Computed values

SevenNet-0 (machine-learned potential) run on Bi₄Se₃O₄ [Amm2], under biaxial strain of -2.4% in the (010) plane finished: cell volume per atom = 20 A^3/atom
r²SCAN run on TaIr [P4/mmm], uniaxial strain ∥ [100]: +1% finished: cell volume per atom = 16 A^3/atom [experiment: unstrained TaIr (Pmma): volume = 15.47 Å³/atom (diffraction)]
PBEsol+SOC run on CsRbThPbS₄ [P2/m] (remark: doubtful: it includes the strain energy of another functional's geometry) finished: ΔE_f = -1.4 eV per atom
r²SCAN+rVV10 run on HfV₃N₂ [Amm2] finished: ΔE_f = -1.1 eV per atom
revTPSS run on Zr₃C₂P [P6₃/mmc] finished: average DOS within approximately ±0.4 eV of the Fermi level = 0.288 states/eV per atom
r²SCAN+D4 run on Rb₂SCl₄I₂ [I4/mmm] finished: cell volume per atom = 31 A^3/atom
PBE0 run on IrPS [P213] finished: theoretical E_gap = 3.6 eV
GGA-PBEsol run on LaAgPt₂In₂ [Cccm] finished: Debye temperature (elastic) = 241.7 K